With HSE06+D3(BJ), we obtain for a V$_\text{O}^{0}$ center (site 1 of 4) in O$_{2}$I [P2$_{1}$/c] (24 atoms/cell) a theoretical largest spacing between adjacent energy levels near the Fermi level of 2.488 eV and a theoretical energy gap between occupied and unoccupied states of 2.488 eV.
With r²SCAN+D3(BJ), we obtain for a Lu$_\text{Ag}$ center in stannite-type Ag$_{2}$ZnSnS$_{4}$ (substituted fraction x = 1/8) a theoretical largest spacing between adjacent energy levels near the Fermi level of 0.340 eV and a theoretical energy gap between occupied and unoccupied states of 0.000 eV.
Calculations on ordered Ge$_{6.5}$Si$_{0.5}$C [P1] with PBEsol0 (remark: doubtful) yield a theoretical largest spacing between adjacent energy levels near the Fermi level of 0.472 eV and a theoretical energy gap between occupied and unoccupied states of 0.472 eV.
With RS-DDH, we obtain for a V$_\text{As}^{0}$ center in InAsO$_{4}$ [Cmcm] (36 atoms/cell) a theoretical largest spacing between adjacent energy levels near the Fermi level of 3.075 eV, a theoretical energy gap between occupied and unoccupied states of 3.075 eV, a total spin moment m$_{s}$ of the cell of 1 Bohr magnetons and a highest spin moment of any atom of 0.323 Bohr magnetons.
With DD-r²SCANH, we obtain for a Sc$_\text{Ca}$ center in Na$_{3}$Ca$_{3}$AlSb$_{4}$ [P6$_{3}$mc] (substituted fraction x = 1/12) (remark: doubtful) a theoretical largest spacing between adjacent energy levels near the Fermi level of 0.503 eV, a theoretical energy gap between occupied and unoccupied states of 0.503 eV, a total spin moment m$_{s}$ of the cell of 1 Bohr magnetons and a highest spin moment of any atom of 0.383 Bohr magnetons.
Calculations on In substituting for Al (next to 4 As) in GaAl3P2As2 [P-4m2] (1 in 12) with DFT-PBEsol yield a theoretical largest spacing between adjacent energy levels near the Fermi level of 1.342 eV and a theoretical energy gap between occupied and unoccupied states of 1.342 eV.
With DFT-HSE06, we obtain for MgAgCl$_{3}$ [P$\bar{3}$1m] a theoretical largest spacing between adjacent energy levels near the Fermi level of 4.652 eV and a theoretical energy gap between occupied and unoccupied states of 4.652 eV.
Measurements on undoped HfS0.8Se1.2 (alloy, CdI2-type layered hexagonal, P-3m1) find a band gap of 1.54 eV (300 K, optical absorption). With DFT (LDA), we obtain for an As$_\text{S}$ center (site 2 of 2) in ordered HfS$_{0.8}$Se$_{1.2}$ [P$\bar{1}$] (substituted fraction x = 1/8) a theoretical largest spacing between adjacent energy levels near the Fermi level of 0.349 eV and a theoretical energy gap between occupied and unoccupied states of 0.000 eV.
With r²SCAN+D3(BJ), we obtain for AsOF [P2$_{1}$/c] a theoretical largest spacing between adjacent energy levels near the Fermi level of 4.556 eV and a theoretical energy gap between occupied and unoccupied states of 4.556 eV.
Calculations on a two-dimensional (2D) nanosheet of Zr$_{6}$S$_{3}$Se$_{8}$Cl (pair arrangement: intermediate) with DFT-PBEsol yield a theoretical largest spacing between adjacent energy levels near the Fermi level of 0.557 eV and a theoretical energy gap between occupied and unoccupied states of 0.000 eV.
Calculations on Ba2OsH6 [Fm-3m] with DFT-HSE06 yield a theoretical largest spacing between adjacent energy levels near the Fermi level of 3.132 eV and a theoretical energy gap between occupied and unoccupied states of 3.132 eV.
With DFT-r2SCAN, we obtain for a neutral K vacancy in RbKSe5 [Cm] (28-atom cell) a theoretical largest spacing between adjacent energy levels near the Fermi level of 1.155 eV and a theoretical energy gap between occupied and unoccupied states of 0.000 eV.
Calculations on Zr substituting for Nb in TlNbOF4 [C2] (1 in 4) with DD-RSH-CAM (remark: doubtful: the run may have ended in a false, metastable or unconverged electronic or spin state) yield a theoretical largest spacing between adjacent energy levels near the Fermi level of 4.137 eV, a theoretical energy gap between occupied and unoccupied states of 0.000 eV, a total spin moment m$_{s}$ of the cell of 0.000 Bohr magnetons and a highest spin moment of any atom of 0.101 Bohr magnetons.
With N12, we obtain for Ba substituting for Rb in Rb2PdCl4F2 [C2/m] (1 in 8) (remark: doubtful: the moment doesn't fit the electron count, so bands are partly filled on this k-mesh) a theoretical largest spacing between adjacent energy levels near the Fermi level of 1.189 eV and a theoretical energy gap between occupied and unoccupied states of 0.000 eV.
Calculations on wolframite-type ScTaO$_{4}$ with CAM-B3LYP yield a theoretical largest spacing between adjacent energy levels near the Fermi level of 9.021 eV and a theoretical energy gap between occupied and unoccupied states of 9.021 eV.
Experiment gives LiCu3TiTe4 (P-43m) a band gap of 1.34 eV (powder, diffuse reflectance). Calculations on LiCu$_{3}$TiTe$_{4}$ [P$\bar{4}$3m] with TASK yield a theoretical largest spacing between adjacent energy levels near the Fermi level of 1.407 eV and a theoretical energy gap between occupied and unoccupied states of 1.407 eV.
With DFT-HSE06, we obtain for a Hg$_\text{Ba}^{0}$ center in BaSrHgSn [F$\bar{4}$3m] (32 atoms/cell) (remark: doubtful) a theoretical largest spacing between adjacent energy levels near the Fermi level of 0.250 eV and a theoretical energy gap between occupied and unoccupied states of 0.250 eV.
Experimentally, undoped BeS (F-43m) has a band gap of 5.5 eV. With HISS, we obtain for a Si$_\text{S}$ center in zinc-blende BeS (substituted fraction x = 1/27) a theoretical largest spacing between adjacent energy levels near the Fermi level of 1.560 eV, a theoretical energy gap between occupied and unoccupied states of 0.000 eV, a total spin moment m$_{s}$ of the cell of 2 Bohr magnetons and a highest spin moment of any atom of 0.542 Bohr magnetons.
When SrTiO3 (perovskite) is measured, the band gap is 3.2 eV (indirect, approximate). Calculations on SrTiO3 [Imma] with DFT-HSE06 yield a theoretical largest spacing between adjacent energy levels near the Fermi level of 3.367 eV and a theoretical energy gap between occupied and unoccupied states of 3.367 eV.
When undoped Zn3WN4 (Pmn21) is measured, the band gap is 4.0 eV (powder, diffuse reflectance). Calculations on P substituting for N in Zn3WN4 [I-42m] (1 in 16) with DFT-HSE06 yield a theoretical largest spacing between adjacent energy levels near the Fermi level of 2.227 eV and a theoretical energy gap between occupied and unoccupied states of 2.227 eV.
When undoped YCuO2 (phase not stated) is measured, the optical gap is 3.5 eV. Calculations on Ga substituting for Cu in delafossite YCuO2 [R-3m] (1 in 13) with DFT-HSE06 yield a theoretical largest spacing between adjacent energy levels near the Fermi level of 2.106 eV and a theoretical energy gap between occupied and unoccupied states of 2.106 eV.
In the lab, undoped CuAlTe2 (I-42d) shows a band gap of 2.06 eV. With AM05, we obtain for Re substituting for Cu in CuAlTe2 [I-42d] (1 in 10) a theoretical largest spacing between adjacent energy levels near the Fermi level of 0.202 eV and a theoretical energy gap between occupied and unoccupied states of 0.000 eV.
With DFT-HSE06, we obtain for SrZnBiH [P3m1] a theoretical largest spacing between adjacent energy levels near the Fermi level of 1.114 eV and a theoretical energy gap between occupied and unoccupied states of 1.114 eV.
Experimentally, undoped Bi2Se3 (tetradymite type, R-3m) has a band gap of 0.28 eV. Calculations on a Co$_\text{Bi}$ center in rhombohedral Bi$_{2}$Se$_{3}$ [R$\bar{3}$m] (substituted fraction x = 1/14) with evGW@r²SCAN (remark: doubtful: the k-points may have missed a band edge, or a crossing of bands) yield a theoretical largest spacing between adjacent energy levels near the Fermi level of 0.806 eV.
In experiments on undoped SiO2 (quartz, P3121), the band gap is 9.0 eV (approximate). With GW (G0W0 from r²SCAN), we obtain for a N$_\text{O}$ center (site 2 of 4) in SiO$_{2}$ [Pmma] (substituted fraction x = 1/24) (remark: doubtful) a theoretical largest spacing between adjacent energy levels near the Fermi level of 4.762 eV.
With DFT-r2SCAN, we obtain for a neutral Cs vacancy in Cs2RhF4Cl2 [I4/mmm] (36-atom cell) a theoretical largest spacing between adjacent energy levels near the Fermi level of 1.436 eV and a theoretical energy gap between occupied and unoccupied states of 0.000 eV.
Calculations on ordered AlAs$_{0.875}$Sb$_{0.125}$ [Cm] with DFT-HSE06 yield a theoretical largest spacing between adjacent energy levels near the Fermi level of 1.710 eV and a theoretical energy gap between occupied and unoccupied states of 1.710 eV.
In experiments on undoped ZnO (adamantine, P63mc), the band gap is 3.3 eV (300 K). With mBJ, we obtain for Nb substituting for Zn in wurtzite ZnO [P63mc] (1 in 18) (remark: doubtful: the moment doesn't fit the electron count, so bands are partly filled on this k-mesh) a theoretical largest spacing between adjacent energy levels near the Fermi level of 2.389 eV and a theoretical energy gap between occupied and unoccupied states of 0.000 eV.
Calculations on a Sb$_\text{Pb}$ center (site 2 of 7) in Pb$_{7}$SnSe$_{3}$Te$_{5}$ [P1] (substituted fraction x = 1/14) with rev-vdW-DF2 yield a theoretical largest spacing between adjacent energy levels near the Fermi level of 0.223 eV and a theoretical energy gap between occupied and unoccupied states of 0.000 eV.
Calculations on a V$_\text{C}^{0}$ center in LiBC$_{2}$O$_{4}$F$_{2}$ [Cmcm] (40 atoms/cell) with DFT-PBEsol yield a theoretical largest spacing between adjacent energy levels near the Fermi level of 2.730 eV and a theoretical energy gap between occupied and unoccupied states of 2.730 eV.
Calculations on S substituting for Se in YSeF [Pnma] (1 in 8) with DD-RSH-CAM yield a theoretical largest spacing between adjacent energy levels near the Fermi level of 3.956 eV and a theoretical energy gap between occupied and unoccupied states of 3.956 eV.
Calculations on Sc$_{4}$InAlN$_{6}$ [P2/m] with RS-DDH yield a theoretical largest spacing between adjacent energy levels near the Fermi level of 1.791 eV and a theoretical energy gap between occupied and unoccupied states of 1.791 eV.